First-principles data

formula & symmetry & system & method & remark & result & lab value \\
\hline
rhombohedral barium titanium oxide & - & - & SevenNet-l3i5 (machine-learned potential) & - & volume 13.6 Å³ per atom & volume = 12.84 Å³/atom (diffraction) \\
Sn$_{2}$MoNbS$_{8}$ & Pmm2, no. 25 & Sb replacing Sn (Sb$_\text{Sn}$) (site 2 of 2), 1 in every 4 substituted & BEEF-vdW & - & density of states within about 0.4 eV of the Fermi level 0.401 states/eV per atom & - \\
Zn$_{4}$S$_{2}$SeTe & I$\bar{4}$, no. 82 & Sb replacing Se (Sb$_\text{Se}$), 1 in every 5 substituted & DFT-LDA & - & calculated widest gap near the Fermi level 0.767 eV; calculated gap between filled and empty levels 0.000 eV & - \\
TaNb2W8 & C2/m & - & GGA-PBEsol & - & bulk modulus 285 GPa & - \\
Zr$_{6}$O$_{11}$ & Pmm2, no. 25 & Nb replacing Zr (Nb$_\text{Zr}$) (site 3 of 6), x_Nb = 16.7% & CAM-B3LYP & - & calculated gap between filled and empty levels 3.159 eV; net spin moment of the cell 1 μB; largest spin moment on one atom 0.613 μB & - \\
La$_{2}$SeS$_{3}$ & Imm2, no. 44 & - & sX-LDA & - & calculated band gap 2.01 eV & - \\
β-SrHN & - & (110) surface, 10.4 Å thick film & vdW-DF-cx & - & ionization energy 3.10 eV & - \\
Sb$_{6}$Te$_{3}$Se & Pm, no. 6 & - & r²SCAN & - & density 6.305 g/cm³; mean distance to the nearest neighbour 2.938 Å; lattice constant a 7.386 Å; lattice constant b 4.241 Å; lattice constant c 10.55 Å; β of the conventional cell 108.1 ° & - \\
In$_{2}$Hf$_{6}$N & P$\bar{3}$m1, no. 164 & (0001) surface, 10.2 Å thick film & GGA-PBEsol & - & calculated band gap 0.00 eV & - \\
Ge$_{5}$As & C2/m, no. 12 & - & GGA-PBEsol & - & density 6.337 g/cm³; mean distance to the nearest neighbour 2.647 Å; lattice constant a 11.38 Å; lattice constant b 3.773 Å; lattice constant c 6.522 Å; β of the conventional cell 124.9 ° & - \\
WTaGe & P$\bar{6}$2m, no. 189 & (10$\bar{1}$0) surface, 18.3 Å thick film & r2SCAN+SOC & - & calculated band gap 0.00 eV & - \\
Ru$_{2}$LaSiAs & I4mm, no. 107 & (100) surface, 10.5 Å thick film & r²SCAN & - & work function 4.04 eV & - \\
InCo$_{4}$O$_{8}$ & F$\bar{4}$3m, no. 216 & - & PET-OMat-S (machine-learned potential) & - & volume 10.8 Å³ per atom & - \\
Ga4PAs3 & P3m1 & neutral As vacancy (site 2 of 6), 48-atom cell, from the pure elements & GGA-PBEsol & doubtful & formation energy 3.12 eV & - \\
ferroelectric monopotassium phosphate & - & Si replacing P (Si$_\text{P}$), 1 in every 4 substituted & PBEsol+SOC & - & net spin moment of the cell 1 μB; largest spin moment on one atom 0.374 μB; largest orbital moment on one atom, in size 0.005 μB & - \\
Cu$_{2}$BaSb$_{2}$Se$_{6}$ & P$\bar{1}$, no. 2 & neutral vacancy on the Cu sublattice (V$_\text{Cu}$), supercell size: 33 atoms, reference: pure elements & r²SCAN & - & formation energy 0.37 eV & - \\
ZnAuZr$_{2}$ & I4/mmm, no. 139 & In replacing Zn (In$_\text{Zn}$), 1 in every 8 substituted & GGA-PBEsol & - & density of states within about 0.4 eV of the Fermi level 0.913 states/eV per atom & - \\
Ba2SrIn & P4mm & - & HISS & - & density of states within about 0.4 eV of the Fermi level 0.982 states/eV per atom & - \\
WFeCo2 & P4/mmm & Mo substituting for W, 1 in 8 & SCAN & - & density of states within about 0.4 eV of the Fermi level 0.720 states/eV per atom & - \\
Cu$_{2}$Pd$_{5}$Sb & Fmmm, no. 69 & neutral vacancy on the Pd sublattice (V$_\text{Pd}$) (site 1 of 3), 32-atom host supercell & r²SCAN & - & density of states within about 0.4 eV of the Fermi level 0.489 states/eV per atom & - \\
YSeO$_{3}$F & P2$_{1}$/m, no. 11 & (010) surface, 3.5 Å thick film & r²SCAN & - & surface energy 0.60 J/m² & - \\
Cs2PdCuCl6 & I4/mmm & neutral Cs interstitial, 30-atom cell, from the pure elements & r²SCAN & - & formation energy 0.21 eV & - \\
ZnAlSbTe & R3m & (11-20) surface, 4.3 Å film & HSE & - & calculated smallest direct gap 2.667 eV & - \\
Mo$_{2}$Nb & I4/mmm, no. 139 & - & DFT-LDA & - & density of states within about 0.2 eV of the Fermi level 0.487 states/eV per atom; mean Fermi velocity 7.613 10⁵ m/s & - \\